Computed values

Formula & Space group & Theory & Remark & Result & measured \\
\hline
KSbSe2 & P-1 & DFT (PBEsol) & - & formation enthalpy -0.67 eV atom⁻¹ & - \\
C14 YOs2 & P63/mmc & r2SCAN0 & - & m$_{spin}$(Os) 0.27 μ_B & - \\
C16 Zr$_{2}$Ni & I4/mcm & vdW-DF2 & - & magnetic moment per atom 0.00 μ_B/atom & - \\
PrH$_{2}$ & Fm$\bar{3}$m & OFR2 & - & formation enthalpy -0.69 eV atom⁻¹ & formation enthalpy = -200 kJ/mol (single crystal, 298 K) \\
scheelite-type BaWO$_{4}$ & - & PBE+D3 & the highest of several in any direction & LO(Γ) frequency 876 1/cm & - \\
Ag$_{5}$IO$_{6}$ & R$\bar{3}$c & rVV10 & - & formation enthalpy -0.28 eV atom⁻¹ & - \\
Ba$_{2}$InSbSe$_{5}$ & Cmc2$_{1}$ & PBE0 & - & unit-cell parameter a 4.302 Å; lattice parameter b 19.213 Å; c 13.254 Å & a = 4.305, b = 18.968, c = 13.034 Å (153 K, X-ray diffraction, on the paper's own axes) \\
Cs$_{2}$CuCl$_{4}$ & Pnma & SCAN & - & bulk modulus B$_{0}$ 15 GPa & bulk modulus = 15 GPa \\
Ba$_{3}$GeS$_{5}$ & Pnma & DFT (PBE) & - & formation enthalpy -1.61 eV atom⁻¹ & - \\
rock-salt SrTe & Fm-3m & HSE06 hybrid DFT & - & bulk modulus B$_{0}$ 34 GPa & bulk modulus = 40 GPa \\
rocksalt SrSe & - & AM05 & - & formation enthalpy -2.04 eV atom⁻¹ & formation enthalpy = -385.8 kJ/mol, or -1.999 eV/atom (298 K) \\
BaTe$_{4}$O$_{9}$ & C2/c & r2SCAN+rVV10 & - & calculated band gap 3.46 eV & - \\